Calculated properties

MACE-MPA-0 (machine-learned potential) run on RuTa₃ (P4/mmm), under biaxial strain of -1.5% in the (001) plane finished: average volume per atom = 17 Å^3/atom
r2SCAN+rVV10 run on TaNbPdSe6 (Cm), on the lattice of TaNbPdS6 finished: D(E) averaged from about 0.2 eV below to about 0.2 eV above E_F = 0.171 states/eV per atom
r²SCAN run on GeInPt₅ (P4/mmm), under biaxial strain of +1.5% in the (001) plane finished: D(E) averaged from about 0.2 eV below to about 0.2 eV above E_F = 0.496 states/eV per atom, strain energy = 6.182 meV atom⁻¹, average of the two in-plane principal stresses (tension taken as positive) = 3.825 GPa
PBEsol run on C₃La₂Mo₂ (C2/m), constrained to the Y₂Mo₂C₃ lattice finished: D(E) averaged from about 0.2 eV below to about 0.2 eV above E_F = 0.462 states/eV per atom
r²SCAN run on MoNbW₃ (Fmm2), at 6 GPa finished: D(E) averaged from about 0.2 eV below to about 0.2 eV above E_F = 0.410 states/eV per atom
PBEsol run on TiCo (P4/mmm), on the lattice of TiIr finished: average nearest-neighbor distance = 2.687 Å, average Co-site bond length (12 nearest neighbors) = 2.757 Å
PET-OMat-S (machine-learned potential) run on Ti3Fe2Pt (P4/mmm) (remark: without LO-TO splitting) finished: maximum zone-center phonon frequency (no LO-TO splitting) = 322 cm^-1
LDA run on Co₂NiSn (P4/mmm) finished: E_form = 0.1 eV atom⁻¹
LDA run on Sc2O3 (R-3c) finished: average volume per atom = 11 Å^3/atom; vs observed: Sc2O3 (Ia-3): volume = 11.92 Å³/atom (diffraction)
PET-OMat-S (machine-learned potential) run on TaMo3Pt2Co2 (Fmm2) finished: B_0 = 233 GPa
PBEsol run on UPdAs2 (P4/nmm) finished: v_t (polycrystal) = 2.367 km s⁻¹, Debye characteristic temperature from elastic data = 299.4 K
PBEsol run on Be4OsGe (F-43m) finished: E_form = -0.2 eV atom⁻¹